Calculated properties

Crystal, Symmetry, Case, Theory, Remark, Result, observed
SiF2I2(ads) → SiFI2(ads) + F(ads) on Ti5Si3(0001) with mixed Si/Ti termination, -, -, harmonic transition-state theory on r²SCAN+rVV10//rev-vdW-DF2, "the same calculation in rev-vdW-DF2 missed its lab check on barriers; run without spin, with rev-vdW-DF2's change with spin added; the program warned about an electronic state; an adsorbate has partly split; the barrier may be too low, as DFT didn't follow the whole path; it probably has a faster way to split", base-10 logarithm of the forward reaction rate constant in s⁻¹ at 200 °C 10.0; base-10 logarithm of the forward reaction rate constant in s⁻¹ at 300 °C 10.5; base-10 logarithm of the forward reaction rate constant in s⁻¹ at 400 °C 10.8, -
a-Ga-Zn-O (cation ratio Ga:Zn = 1:1), -, "Zn atom (bonded to 3 O; to 4 O without the defect; 1.62 Å from the defect) at an O vacancy (charge 0; the missing O was bonded to 1 Ga and 2 Zn; nearest metals Ga at 1.5 Å, Zn at 1.6 Å, Zn at 1.7 Å, Zn at 3.5 Å and Zn at 3.6 Å)", LAK on r²SCAN geometries, such values missed their lab check; a learned potential made the glass, ⁶⁷Zn C_Q 16.2 MHz, -
anatase TiO2, I41/amd, "Co on Ti's site, charge 0, spin 1/2, about C2v symmetry, nucleus: Ti with 6 O at 1.94 to 1.96 Å, 3.74 Å from the atom with the most spin, mean of 2 alike", r²SCAN on HSE06 geometries, "hardly checked against measurements for such a metal; a lower, rearranged state exists; in a test radical the isotropic part was over 25% off the all-electron value", "⁴⁷Ti Fermi contact term a_iso -2.96 MHz; axial component of the ⁴⁷Ti hyperfine tensor, (A∥ − a_iso)/2 -0.55 MHz", -
silicon (Si), -, "complex of Au on a lattice site and Ga on a lattice site (Au_{Si}–Ga_{Si}), charge 0, spin 1, about C3v symmetry, nucleus: Si with 4 Si at 2.36 to 2.37 Å, 5.82 Å from the atom with the most spin, mean of 3 alike", DD-PBE0 on HSE06 geometries, the ground state is unsure, N↑ − N↓ in the atom's Voronoi cell 0.020 electrons, -
ZrO2, Pca21, "polar orthorhombic structure, axes b < c < a", GGA-PBEsol, -, cell length a 5.258 Å; b lattice parameter 5.052 Å; c-axis lattice parameter 5.072 Å, "a = 5.26, b = 5.068, c = 5.077 Å (diffraction, on the paper's own axes)"
Ta at the coincidence interface of Ir(111) with Ta-terminated WC-type TaN(0001), -, "one solute atom per 1.02 nm², matched at 16:13 surface cells, rotated by 13.9°, TaN strained by 2.7% and 2.7%", r²SCAN, "not checked against measurements; an idealized interface, with no sites tried inside the TaN", "solute binding energy at the most stable site relative to a substitutional site in bulk Ir, negative if bound 0.13 eV", -
β-Si3N4(0001) with 6.0 NH2 and 6.0 NH per nm², -, "reaction N-H* + Cu(dmap)2 → N-Cu(dmap)* + Hdmap (first ligand exchange; dmap = 1-dimethylamino-2-propoxo), 1.50 nm² cell", HSE06-D3(BJ)//r²SCAN+rVV10, not checked against measurements, "adsorption energy of the reactant before it reacts (negative values mean binding) -0.97 eV; reaction energy with both reactants and products at infinite separation 0.45 eV; best-site reaction energy including product desorption, from separated reactants to separated products (best of the sites found) -0.21 eV; reaction energy to the adsorbed product state, referenced to the separated reactants, before desorption -0.13 eV; desorption energy of the gas-phase product 0.58 eV", -
gallium(III) phosphide (GaP), F-43m, "substitutional Si on the Ga site at the Ga core of a Lomer dislocation, Burgers vector 1/2⟨110⟩, line along ⟨110⟩, glide plane (001), core structure: 5/7 ring, one defect per 15.4 Å of line", HSE06 on r²SCAN geometries, "the same calculation in r2SCAN missed its lab check in Si; includes the potential of a charged line, which depends on the cell; the crystal between the cell's cores is strongly sheared", "segregation energy to the dislocation for charge state +1, sign chosen so that positive means attraction 1.19 eV", -
amorphous GeO2, -, "one He atom, at one cell's lowest site, centred 2.9 Å from the nearest atom of the undisturbed glass, closest contact He to O 2.93 Å, at rest", r²SCAN+rVV10, a learned potential made the glass, highest harmonic normal-mode frequency of the gas species with the glass network fixed 160 1/cm; 2nd highest harmonic eigenfrequency of the guest with the glass immobilised 80 1/cm, -
amorphous 1:1:4 indium-gallium-zinc oxide, -, "O atom (bonded to 1 In, 1 Ga and 2 Zn; 3.79 Å from the defect) at an O vacancy holding two H (charge +2; as one H on metal and a hydroxyl; the missing O was bonded to 2 In and 2 Zn; nearest metals In at 1.9 Å, Zn at 2.1 Å, Zn at 2.2 Å, Ga at 3.1 Å and In at 3.2 Å)", r²SCAN, "not checked against measurements; a learned potential made the glass; without the cell's charged background, about 0.2 eV higher per unit of positive charge; with the core hole its sign may differ", "ΔE_B(O 1s, initial state) with respect to the pristine-film O average 0.23 eV; initial-state oxygen 1s core-electron binding energy minus that of the same atom without the defect 0.14 eV", -
gallium(III) arsenide (GaAs), -, "complex of a N dopant on an As site and a H interstitial defect (N_{As}–H_{i}), charge 0, spin 1/2, about C3v symmetry, nucleus: Ga with 1 H at 2.19 Å and 3 As at 2.43 Å, with the most spin", HSE06, the isotropic part lacks core polarization, ⁶⁹Ga principal hyperfine coupling constant (smallest in magnitude) 1126 MHz; ⁶⁹Ga principal hyperfine coupling constant (second largest in magnitude) 1126 MHz; ⁶⁹Ga principal hyperfine coupling constant (largest in magnitude) 1428 MHz, -
gaseous S2F2, -, name: disulfur difluoride, binary-encounter-Bethe (BEB) theory on G0W0 levels//ωB97X-D3(BJ), not checked against measurements, Maxwell-averaged electron ionisation rate coefficient ⟨σv⟩ at T_e = 2 eV 1.2e-16 m³/s; Maxwell-averaged electron ionisation rate coefficient ⟨σv⟩ at T_e = 3 eV 1.2e-15 m³/s; Maxwell-averaged electron ionisation rate coefficient ⟨σv⟩ at T_e = 5 eV 8.6e-15 m³/s; Maxwell-averaged electron ionisation rate coefficient ⟨σv⟩ at T_e = 10 eV 5e-14 m³/s, -
cleavage of the Si–N bond of the silicon nitride cluster model SiF3-NHSiH3 by HF in aqueous solution, -, "1 further explicit water, etchant at 1 mol/L, associative path", PBE0-D3(BJ)/SMD//B3LYP-D4, this method missed its lab check, ΔG(separated reactants → adduct IM3) at 25 °C -33.2 kJ mol⁻¹; G(product complex) − G(separated reactants) at 25 °C -56.7 kJ mol⁻¹, -
amorphous Ga-Zn oxide (Ga:Zn = 1:5), -, "O atom (bonded to 4 Zn at 1.87 to 2.08 Å), defect-free, quenched sample 4", HSE06 on r²SCAN geometries, "such values missed their lab check; a learned potential made the glass; the sign means little, as η is near 1", ¹⁷O C_Q -2.36 MHz, -
amorphous In-Ga oxide (In:Ga = 2:1), -, "O atom (bonded to 2 In and 2 Ga at 1.91 to 2.42 Å), defect-free, quenched sample 4", r²SCAN, such values missed their lab check; a learned potential made the glass, ¹⁷O C_Q 3.10 MHz; EFG asymmetry parameter η 0.76, -
second intermediate in the aqueous cleavage of the Si-Si bond of Si(OH)3-SiH(SiH3)2 (a cluster model of silicon) by water, -, "3 further explicit waters, in pure water, associative path; at this point: with the bond broken and a new group on the center", ωB97M-V/SMD//B3LYP-D4, -, central Si atomic charge (IAO) 1.95 e; IAO-derived partial atomic charge on the Si being displaced -0.42 e, -
reaction Cu(P(CH3)3)(acac)* → Cu(CH3C(O)CHC(CH2)O)(P(CH3)3)* + H* on Al-terminated θ-CuAl2(001) precovered with 21.9 Cu per nm², -, "1.83 nm² cell, acac: acetylacetonate", rev-vdW-DF2, "this method missed its lab check on clean surfaces' barriers; the surface itself rearranges; a bond is so stretched that an adsorbate may be little more than its pieces; the layer rearranges into a lower form than its reference; an adsorbed state may be short-lived; it may split as it lands; counts from the reactant's rearranged layer; the top may be too high, as its layer is in a higher form than the reactant's; the layer is metastable", activation barrier relative to the adsorbed reactant 1.06 eV, -
C_Si–F complex near the interface between SiO2 and the polar faces of 4H-SiC, -, "5.8 Å into the 4H-SiC from interface 1, the Si face, (0001), of 4H-SiC against SiO2", HSE06, one site in one model; this method missed its lab check, "Fermi contact term of the C-13 hyperfine interaction on the highest-spin-density atom, charge state +2 159.8 MHz", -
α-cristobalite SiO2(101) slab bearing 4.9 single silanols (≡Si-OH) per square nanometer of surface, -, "band of the C-C stretch of CH bonded to two C and Hf (mixed with the bend of CH bonded to two C and Hf; the higher in wavenumber of 2 such; 4 modes per cell) at the reacting site after the step O-H* + HfCp2Cl2 → O-Hf(C5H5)2Cl* + HCl, 1.6 nm² cell", GGA-PBEsol, the product may have lower forms, d_avg of the bonds involved in the stretching mode 1.418 Å, -
single Sn atom adsorbed on monolayer 1T-PtS2, -, -, transition-state theory on rev-vdW-DF2 with r²SCAN+rVV10's prefactor, the same calculation in r2SCAN+rVV10 missed its lab check on barriers, k_hop per path along the easiest direction (T = 25 °C) 1.2e+11 s⁻¹, -
PtAl, P213, O at a vacancy of Pt near Pt on Al's site, GGA-PBEsol, not checked against measurements, formation energy relative to that of off-center O on Al's site -1.17 eV, -
monoclinic HfO2, P21/c, "Al on Hf's site next to Sc on Hf's site, charge -1, spin 1/2, about C1 symmetry, nucleus: Sc with 7 O at 2.04 to 2.76 Å, part of the defect, 2.76 Å from the atom with the most spin", PBEsol on HSE06 geometries, not checked against measurements; this charge is never the stable one, C_Q(⁴⁵Sc) -31.5 MHz, -
C, Fd-3m, "Os on C's site, charge -1, spin 1/2, about C3v symmetry, nucleus: C with 4 C at 1.51 to 1.55 Å, 3.82 Å from the atom with the most spin, mean of 3 alike", HSE06, -, ¹³C hyperfine A-tensor eigenvalue closest to zero 39.8 MHz; A(¹³C) principal value (second largest in magnitude) 40.2 MHz; largest-magnitude principal component of the carbon-13 HFC tensor 46.3 MHz; core contribution to A_iso(¹³C) -1.33 MHz, -
"amorphous Si2N2O with surface densities of 1.7 NH2, 3.4 OH and 3.4 NH per nm²", -, "surface O atom (bonded to H and Si, and to Al of the adsorbate; donating an H bond to N; 0.9 Å below the adsorbate-free surface's top heavy atom) beside intact adsorbed AlMe3, coverage 0.85 per nm²", r²SCAN on r²SCAN+rVV10 geometries, "one small patch, and a learned potential made the glass; the surface is metastable, as it has a lower form", "ground-state Bader charge of O -1.56 e; O Bader charge (core-hole state, incl. hole charge) -0.96 e", -